First-principles data

We ran PBEsol on TiNiSi4 [F222] (at 20 GPa) and found that its cell length a is 4.466 Å, its unit-cell parameter b is 7.567 Å, its cell parameter along the c axis is 8.331 Å, its ρ is 5.164 g/cc and its average nearest-neighbor distance is 2.444 Å.
When GeBiSbS4 [I-4m2] is calculated with PBEsol, the cell length a is 5.483 Å, the cell parameter along the c axis is 10.75 Å, the ρ is 5.462 g/cc, the average nearest-neighbor distance is 2.705 Å, the minimum first-shell coordination distance d_min of Bi is 2.741 Å and the longest center-to-vertex distance in the Bi coordination polyhedron is 2.775 Å.
When Li2Nb2O3Te3 [R3] is calculated with PBEsol, the cell length a is 5.857 Å, the cell parameter along the c axis is 18.36 Å, the ρ is 5.758 g/cc and the average nearest-neighbor distance is 2.248 Å.
When GeGa4Te7 [P-3m1] (-2% uniaxial strain along [1-100]) is calculated with rev-vdW-DF2, the cell length a is 4.059 Å, the cell parameter along the c axis is 22.31 Å, the ρ is 6.436 g/cc, the average nearest-neighbor distance is 2.793 Å, the minimum first-shell coordination distance d_min of Ga is 2.727 Å and the longest center-to-vertex distance in the Ga coordination polyhedron is 3.142 Å.
When EuMn2C2 [Fddd] is calculated with PBE+U, the cell length a is 6.108 Å, the unit-cell parameter b is 8.631 Å and the cell parameter along the c axis is 9.241 Å.
We ran r2SCAN on ZnN4H8Br2 [C2/m] (+2% biaxial strain in the (001) plane) and found that its cell length a is 9.494 Å, its unit-cell parameter b is 8.423 Å, its cell parameter along the c axis is 4.161 Å, its ρ is 3.012 g/cc, its average nearest-neighbor distance is 1.300 Å and its minimum first-shell coordination distance d_min of Br is 2.521 Å.
When PbHgSSe [P3m1] (at 2 GPa) is calculated with PBE, the cell length a is 4.358 Å, the cell parameter along the c axis is 23.27 Å, the ρ is 6.753 g/cc and the average nearest-neighbor distance is 2.691 Å.
When In6TeSe2S3 [Cm] (-3.6% uniaxial strain along [100]) is calculated with PBE+D3(BJ), the cell length a is 6.695 Å, the unit-cell parameter b is 12.17 Å, the cell parameter along the c axis is 8.685 Å, the ρ is 5.223 g/cc, the average nearest-neighbor distance is 2.599 Å and the minimum first-shell coordination distance d_min of S is 2.541 Å.
We ran PBE on GeSi5 [P3m1] and found that its cell length a is 3.898 Å, its cell parameter along the c axis is 19.06 Å, its ρ is 2.821 g/cc, its average nearest-neighbor distance is 2.373 Å, its minimum first-shell coordination distance d_min of Si is 2.361 Å and its longest center-to-vertex distance in the Si coordination polyhedron is 2.423 Å.
When WSiC2 [P3m1] is calculated with PBEsol, the cell length a is 3.090 Å, the cell parameter along the c axis is 5.587 Å, the ρ is 8.479 g/cc, the average nearest-neighbor distance is 1.931 Å, the minimum first-shell coordination distance d_min of C is 1.877 Å and the longest center-to-vertex distance in the C coordination polyhedron is 2.096 Å.
When Ta3W4 [R3] is calculated with PBE, the cell length a is 12.06 Å, the cell parameter along the c axis is 2.815 Å, the ρ is 17.96 g/cc, the average nearest-neighbor distance is 2.762 Å, the minimum first-shell coordination distance d_min of Ta is 2.760 Å and the longest center-to-vertex distance in the Ta coordination polyhedron is 3.277 Å.
We ran PBE on Nb2W2C3N [Fmm2] and found that its cell length a is 5.722 Å, its unit-cell parameter b is 5.921 Å, its cell parameter along the c axis is 10.31 Å, its ρ is 11.48 g/cc and its average nearest-neighbor distance is 2.202 Å.
We ran PBEsol on Pt2PdNiGe4 [Pm] and found that its cell length a is 5.619 Å, its unit-cell parameter b is 3.618 Å, its cell parameter along the c axis is 6.049 Å, its ρ is 11.42 g/cc, its average nearest-neighbor distance is 2.442 Å and its β (conventional cell) is 90.16 degrees.
We ran PBE on BaSrTi2O6 [Pm] and found that its cell length a is 4.035 Å, its unit-cell parameter b is 3.962 Å, its cell parameter along the c axis is 8.058 Å, its ρ is 5.372 g/cc, its average nearest-neighbor distance is 2.063 Å and its β (conventional cell) is 90.35 degrees.
We ran PBEsol on NbNi [P4/nmm] (at 7.5 GPa) and found that its cell length a is 3.102 Å, its cell parameter along the c axis is 5.664 Å, its ρ is 9.239 g/cc, its average nearest-neighbor distance is 2.538 Å and its mean distance d_avg of the 14 nearest atoms from the Nb site is 2.828 Å.
We ran PBEsol on WRu2Al [Fm-3m] and found that its cell length a is 6.074 Å, its ρ is 12.24 g/cc and its average nearest-neighbor distance is 2.630 Å.
When Ag2CuSn [Pmm2] (at 20 GPa) is calculated with PBE, the cell length a is 4.487 Å, the unit-cell parameter b is 5.682 Å, the cell parameter along the c axis is 4.824 Å, the ρ is 10.75 g/cc, the average nearest-neighbor distance is 2.746 Å and the minimum first-shell coordination distance d_min of Ag is 2.728 Å.
We ran PBEsol on Ga2AlN3 [P3m1] (at 6 GPa) and found that its cell length a is 3.128 Å, its cell parameter along the c axis is 15.21 Å, its ρ is 5.369 g/cc, its average nearest-neighbor distance is 1.902 Å, its minimum first-shell coordination distance d_min of Ga is 1.915 Å and its longest center-to-vertex distance in the Ga coordination polyhedron is 1.941 Å.
Measurements on PrVO3 (Pm-3m) find a = 3.89 Å (diffraction). Measurements on PrVO3 (perovskite, Pnma) find a density of 6.759 g/cm³ (from unit-cell volume). When PrVO3 [Pm-3m] is calculated with PBEsol, the cell length a is 3.802 Å, the ρ is 7.247 g/cc and the average nearest-neighbor distance is 2.058 Å.
We ran PBE+D3(BJ) on MoSTe [P3m1] (+1.6% biaxial strain in the (0001) plane) and found that its cell length a is 3.373 Å, its cell parameter along the c axis is 25.55 Å, its ρ is 6.745 g/cc, its average nearest-neighbor distance is 2.549 Å, its minimum first-shell coordination distance d_min of Mo is 2.426 Å and its longest center-to-vertex distance in the Mo coordination polyhedron is 2.720 Å.
When Ag11CuSn4 [Pm] is calculated with PBE, the cell length a is 5.218 Å, the unit-cell parameter b is 4.795 Å, the cell parameter along the c axis is 12.18 Å, the ρ is 9.403 g/cc, the average nearest-neighbor distance is 2.939 Å and the β (conventional cell) is 90.17 degrees.
We ran r2SCAN on Ge2Sb2SeSTe3 [Cm] and found that its cell length a is 13.45 Å, its unit-cell parameter b is 5.867 Å, its cell parameter along the c axis is 9.595 Å, its ρ is 5.401 g/cc, its average nearest-neighbor distance is 2.662 Å and its β (conventional cell) is 134.2 degrees.
When ordered W0.5Mo0.5O3 [Cmcm] (-3% biaxial strain in the (001) plane) is calculated with PBEsol, the cell length a is 7.285 Å, the unit-cell parameter b is 7.705 Å, the cell parameter along the c axis is 7.550 Å, the ρ is 5.890 g/cc, the longest center-to-vertex distance in the Mo coordination polyhedron is 1.911 Å and the εzz (z normal to the (001) plane) is 1.099 %.
In the lab, TiNiSb (F-43m) shows a = 5.872 Å (diffraction). We ran PBEsol on half-Heusler TiNiSb and found that its cell length a is 5.872 Å, its ρ is 7.489 g/cc and its average nearest-neighbor distance is 2.543 Å.
When Ti3V2Ge3 [P63/mcm] (-1.6% uniaxial strain along [0001]) is calculated with r2SCAN, the cell length a is 7.443 Å, the cell parameter along the c axis is 4.952 Å, the ρ is 6.479 g/cc, the average nearest-neighbor distance is 2.546 Å, the minimum first-shell coordination distance d_min of V is 2.476 Å and the longest center-to-vertex distance in the V coordination polyhedron is 2.601 Å.
When In3As2Sb [P3m1] is calculated with PBEsol, the cell length a is 4.399 Å, the cell parameter along the c axis is 21.71 Å, the ρ is 5.621 g/cc, the average nearest-neighbor distance is 2.679 Å, the minimum first-shell coordination distance d_min of As is 2.632 Å and the longest center-to-vertex distance in the As coordination polyhedron is 2.673 Å.
We ran PBE+U on Eu2NdNi13B2 [P6/mmm] and found that its cell length a is 5.061 Å and its cell parameter along the c axis is 10.84 Å.
We ran PBEsol on Pt2Ni2GeSi3 [Pm] (+1.6% biaxial strain in the (001) plane) and found that its cell length a is 5.436 Å, its unit-cell parameter b is 3.561 Å, its cell parameter along the c axis is 5.752 Å, its ρ is 9.910 g/cc, its average nearest-neighbor distance is 2.339 Å and its minimum first-shell coordination distance d_min of Pt is 2.414 Å.
When V2TaNbO8 [Immm] (no spin) is calculated with PBE, the cell length a is 5.882 Å, the unit-cell parameter b is 6.668 Å, the cell parameter along the c axis is 6.745 Å, the ρ is 6.324 g/cc and the average nearest-neighbor distance is 1.980 Å.
Experimentally, LaCoO3 (Pm-3m) has a = 3.82 Å (diffraction). Experimentally, LaCoO3 (perovskite, R-3c) has a density of 7.3 g/cm³ (from unit-cell volume). We ran r2SCAN on cubic LaCoO3 [Pm-3m] and found that its cell length a is 3.813 Å, its ρ is 7.365 g/cc, its average nearest-neighbor distance is 2.064 Å, its minimum first-shell coordination distance d_min of Co is 1.906 Å and its longest center-to-vertex distance in the Co coordination polyhedron is 1.906 Å.
When Ni3Cu3Sn2 [Pm] (-2% uniaxial strain along [100]) is calculated with r2SCAN, the cell length a is 4.508 Å, the unit-cell parameter b is 4.306 Å, the cell parameter along the c axis is 5.402 Å, the ρ is 9.567 g/cc, the average nearest-neighbor distance is 2.546 Å and the minimum first-shell coordination distance d_min of Cu is 2.517 Å.
We ran PBE on AuCuSnBi [P3m1] and found that its cell length a is 4.445 Å, its cell parameter along the c axis is 5.373 Å, its ρ is 10.62 g/cc, its average nearest-neighbor distance is 2.738 Å, its minimum first-shell coordination distance d_min of Cu is 2.627 Å and its longest center-to-vertex distance in the Cu coordination polyhedron is 2.853 Å.